DFT results

Cr substituting for V (15-fold site) in V3C (space group Cmcm) (1 in 18) was studied in r²SCAN+SOC, where its density of states within about 0.4 eV of the Fermi level equals 0.514 states/eV per atom.

Copper-site gold (site 2 of 2) in tetragonal Cu2ZnSnS4 (space group #82) (1 in 8) was studied in DFT (LDA), where its calculated widest gap near the Fermi level equals 0.409 eV and its calculated gap between filled and empty levels equals 0.215 eV.

A (100)-oriented surface of tetragonal NaHgPS4 (space group #82) (6.3 Å film) was studied in DFT-PBEsol, where its ionization energy equals 5.7 eV.

Within DFT-HSE06, a neutral vacant zirconium site (site 1 of 2) in orthorhombic ordered Zr0.75Ti0.25N (space group #65) (32-atom cell, from the pure elements) (remark: doubtful: it includes the strain energy of another functional's geometry) is found to have a formation energy of 2.3 eV.

tetragonal PtPd3Au2 (space group #123) was studied in r²SCAN+SOC, where its volume equals 16 Å³ per atom.

Within DFT-PBEsol, monoclinic Na2AgI3 (space group #12) is found to have a lattice constant a of 7.661 Å, a lattice constant b of 13.25 Å, a lattice constant c of 4.406 Å, a density of 4.850 g/cm³, a mean distance to the nearest neighbour of 3.070 Å and a mean distance from I to its 6 nearest neighbours of 3.127 Å.

Within DFT-HSE06, a (100)-oriented surface of tetragonal Na3TaS4 (space group #121) (6.2 Å film) is found to have a calculated band gap of 3.6 eV.

Within AM05, orthorhombic ordered In0.4Ga0.6P0.8As0.2 (space group #44) is found to have a calculated widest gap near the Fermi level of 0.844 eV and a calculated gap between filled and empty levels of 0.844 eV.

Within vdW-DF2, Cu substituting for Pd (13-fold site) in Pd3B (space group Pnma) (1 in 24) (remark: doubtful: it includes the strain energy of another functional's geometry) is found to have a substitution energy of 0.4 eV.

Within DFT-PBEsol, orthorhombic Lu2HfIn5 (space group #65) is found to have a formation energy of -0.3 eV per atom.

Within HSE03, AgZnIn (space group P3m1) is found to have a volume of 20 Å³ per atom.

A neutral Mg-on-Si antisite in a sheet of MgSnSi2O6 (30-atom cell) was studied in DFT (LDA) (remark: doubtful), where its work function equals 4.4 eV.

orthorhombic Al2SiO5 (space group #63) was studied in DFT-r2SCAN, where its volume equals 9 Å³ per atom. As measured, Al2SiO5 (P-1) has a volume of 9.17 Å³/atom (diffraction).

Within DFT-r2SCAN, Ru substituting for Bi in La2BiO2 (space group I4/mmm) (1 in 5) is found to have a density of states within about 0.4 eV of the Fermi level of 0.207 states/eV per atom, a spin polarisation near the Fermi level of -13.90 %, a net spin moment of the cell of 1.988 μB and a largest spin moment on one atom of 2.315 μB.

Within WC, triclinic Cu6As2PS7 (space group #1) (close pair) is found to have a density of states within about 0.4 eV of the Fermi level of 0.300 states/eV per atom.

Within DFT-PBEsol, tetragonal CeNi2Si2 (space group #139) is found to have a density of states within about 0.2 eV of the Fermi level of 1.154 states/eV per atom.

Within DFT-HSE06, NiAgF2 (space group R-3m) is found to have a calculated band gap of 0.0 eV.

A (100)-oriented surface of tetragonal In2AlN3 (space group #119) (8.4 Å film) was studied in HSE12, where its calculated band gap equals 1.9 eV.

tetragonal KLi2SbSe4 (space group #121) was studied in DFT-HSE06, where its formation energy equals -0.9 eV per atom.

Within DFT-r2SCAN, a neutral Au-on-La antisite (next to 7 Pt) in La4Pt3Au (space group Pmm2) (32-atom cell, from the pure elements) (remark: doubtful) is found to have a formation energy of 1.7 eV.

A (001)-oriented surface of tetragonal ReCr2O6 (space group #136) (9.0 Å film) was studied in vdW-DF-C09, where its largest spin moment on one atom equals 2.766 μB.

InGaAl2P4 (space group I-4) was studied in DFT-HSE06, where its calculated widest gap near the Fermi level equals 2.345 eV and its calculated gap between filled and empty levels equals 2.345 eV.

Within r²SCAN+rVV10, a neutral selenium-on-sulfur antisite (next to 2 Mo and 1 W) in monoclinic ordered W0.25Mo0.75S0.5Se1.5 (space group #6) (24-atom cell, from the pure elements) is found to have a formation energy of 0.5 eV.

Within DFT-r2SCAN, cubic ordered LiCl0.75Br0.25 (space group #221) is found to have a median energy of the optical transitions of 10.57 eV.